Calculated properties

r²SCAN+U gives vanadium oxyhydroxide in Pc a density of 4.19 g/cm³ and an energy above the lowest-energy combination of other phases of 13 meV per atom. In experiments on VO(OH) (montroseite, Pnma), the density is 4 g/cm³.

HSE06 hybrid DFT gives CsFeF₄ in P4/mmm a V/N of 17.2 Å³/atom.

r2SCAN meta-GGA gives ScCu2Si2 in I4/mmm a magnetic moment of 0.00 Bohr magnetons per atom.

r²SCAN+rVV10 gives HgPd(CN)2 in Imm2 a calculated band gap of 0.40 eV.

r²SCAN+rVV10 predicts that K5CoO2Te in P4/mmm has a maximum local magnetic moment of 1.68 Bohr magnetons, a magnetic polarization J of 0.00 T and an E(lowest non-FM order) − E(FM) of -5 meV per magnetic atom.

r²SCAN+rVV10 predicts that Li₂PtS₃ in P3̄1m has a density of 5.25 g/cm³ and a cohesion energy of 4.03 eV atom⁻¹.

r²SCAN+U predicts that CaMn₄O₈ in C2/m has an energy above the lowest-energy combination of other phases of 37 meV per atom.

DFT (PBE) gives LiCuO in I4/mmm an E_f of -1.20 eV atom⁻¹. When it is measured, the formation enthalpy is -391.9 kJ/mol (powder, 298 K, oxide melt drop solution calorimetry).

r2SCAN meta-GGA gives ScNi₂CuAu₂ in Cm a modulus of rigidity of 63 GPa and a Young's modulus of elasticity of 167 GPa.

DFT (PBE) gives boron oxide in C2 a density of 0.81 g/cm³, an energy above the lowest-energy combination of other phases of -1444 meV per atom and a cohesion energy of 6.75 eV atom⁻¹. In the lab, B2O3 (amorphous) shows a density of 1.81 g/cm³ (quenched glass). In the lab, B2O3 (hexagonal, P3121) shows a cohesive energy of 6.4718 eV per atom (0 K).

HSE06 hybrid DFT predicts that Na₃AlS₃ in C2 has a calculated Eg (direct) of 4.07 eV.

HSE06 hybrid DFT predicts that CsLi3S2 in C2/m has a calculated band gap of 4.21 eV.

HSE06 hybrid DFT predicts that ordered Cs₀.₅Rb₀.₅O in C222₁ has a calculated band gap of 3.41 eV.

r²SCAN+D4 gives GeS₂OF₆ in P1 an E_f of -1.76 eV atom⁻¹.

r²SCANh predicts that Ba2SiS4 in Pnma has a calculated Eg (direct) of 4.17 eV, a density of 3.86 g/cm³ and an energy above the lowest-energy combination of other phases of 8 meV per atom. In experiments on Ba2SiS4 (Pnma), the density is 3.936 g/cm³ (orthorhombic, single crystal, X-ray density).

HSEsol gives AgBiSnSe₃ in P3m1 an E_f of -0.33 eV atom⁻¹.